InAl3N4 (Amm2) (biaxial ε∥ = +1.5%, (001) plane) was studied in HSE12, where its calculated direct band gap equals 3.543 eV. AuAlSe2 (P4_2/m) was studied in HSE06, where its calculated direct band gap equals 4.082 eV. Within r2SCANh, In3Al3As2Sb4 (P3m1) is found to have a calculated direct band gap of 0.369 eV. Within HSE06, CsZnP (P6_3/mmc) is found to have a calculated direct band gap of 1.444 eV. Within optB86b-vdW, Na2YBiTe3Se (Pm) ((010) in-plane biaxial strain of +2%, no out-of-plane cell relaxation) is found to have a calculated direct band gap of 1.526 eV. Within GLLB-SC, B2NP (I-42d) (-1% uniaxial deformation along [100]) is found to have a calculated direct band gap of 3.559 eV. BaCa3O4 (Cmmm) was studied in DSH, where its calculated direct band gap equals 5.892 eV. AuInI4 (I-4) (on the lattice of AgInI4) was studied in PBE0, where its calculated direct band gap equals 3.300 eV. Cs2Al2N2S (C2/m) was studied in PBEsol+D3(BJ), where its calculated direct band gap equals 1.297 eV. Within PBEsol0, Ga4GeSb2Se (I-42m) is found to have a calculated direct band gap of 1.285 eV. PoTeSe4 (P2/m) (strained +3.6% in shear between [100] and [010]) was studied in B3PW91, where its calculated direct band gap equals 0.972 eV. Within GW (G0W0@r2SCAN), lithium gallate (I4_1/amd) is found to have a calculated direct band gap of 6.142 eV. Experimentally, LiGaO2 (orthorhombic, Pna21) has a band gap of 5.6 eV. AlGa2NAs2 (Imm2) (+0.75% uniaxial strain along [100]) was studied in M08-SO, where its calculated direct band gap equals 2.621 eV. Within rev-vdW-DF2, rock-salt lead selenide (biaxial ε∥ = -1%, (110) plane) is found to have a calculated direct band gap of 0.288 eV. Experimentally, unstrained PbSe (rocksalt, Fm-3m) has a smallest direct gap of 0.29 eV (300 K). Within GW (G0W0@r2SCAN), Ba3HfZr2O9 (P-3m1) is found to have a calculated direct band gap of 5.170 eV. Within evGW@r2SCAN, BaGeAs2O8 (C2/m) is found to have a calculated direct band gap of 6.952 eV. hexagonal chromium disilicide (+3% uniaxial deformation along [11-20]) was studied in DD-r2SCANH, where its calculated direct band gap equals 0.951 eV. Measurements on unstrained CrSi2 (P6222) find a smallest direct gap of 0.67 eV (optical absorption). Within HSE06, Cd4ZnSTe4 (R3m) (biaxial ε∥ = -1%, (11-20) plane) is found to have a calculated direct band gap of 1.174 eV, a strain energy Es of 1.512 meV atom⁻¹ and an average in-plane stress (σxx + σyy)/2 (tensile > 0) of -0.758 GPa. BaCaSe2 (R-3m) was studied in HSE06, where its calculated direct band gap equals 3.373 eV. Within CAM-B3LYP, Li5NbO5 (C2/m) is found to have a calculated direct band gap of 8.060 eV. YIn4GaN6 (C2/m) was studied in RS-DDH, where its calculated direct band gap equals 0.895 eV. fergusonite lutetium niobate (C2/c) (biaxial ε∥ = +1%, (001) plane) was studied in PBEsol0+SOC, where its calculated direct band gap equals 6.154 eV, its strain energy Es equals 1.743 meV atom⁻¹ and its average in-plane stress (σxx + σyy)/2 (tensile > 0) equals 2.364 GPa. Mg2SiTe4 (I-42m) was studied in DSH, where its calculated direct band gap equals 3.206 eV. Cs3PO2S2 (Imm2) was studied in PBE0-1/3, where its calculated direct band gap equals 5.548 eV. Within HSE06, Ag3NbSe4 (P-43m) is found to have a calculated direct band gap of 2.603 eV. Within DD-r2SCANH, Li6PO5I (F-43m) is found to have a calculated direct band gap of 8.829 eV. Within PBEsol, Cd2ZnSe3 (I-4m2) is found to have a calculated direct band gap of 0.617 eV. Measurements on Cd2ZnSe3 (alloy, P63mc) find a band gap of 1.99 eV (295 K, photoluminescence). NaLiAg2HfS4 (P-42m) (biaxial ε∥ = +2%, (001) plane) was studied in evGW0@r2SCAN, where its calculated direct band gap equals 3.956 eV. Within r²SCAN, CsScC2S6 (R-3) (constrained to the CsAlC2S6 lattice) is found to have a calculated direct band gap of 1.442 eV. PbSnSSe (R3m) (at 3 GPa) was studied in TASK, where its calculated direct band gap equals 0.403 eV. Sn2PbSi5 (P-42m) (-1.5% uniaxial strain along [001]) was studied in HSE06, where its calculated direct band gap equals 0.405 eV, its strain energy Es equals 1.537 meV atom⁻¹ and its σ_uniaxial (tensile > 0) equals -1.256 GPa. MgCd5S6 (Cm) (biaxial ε∥ = -1.2%, (010) plane) was studied in DD-RSH-CAM, where its calculated direct band gap equals 3.032 eV.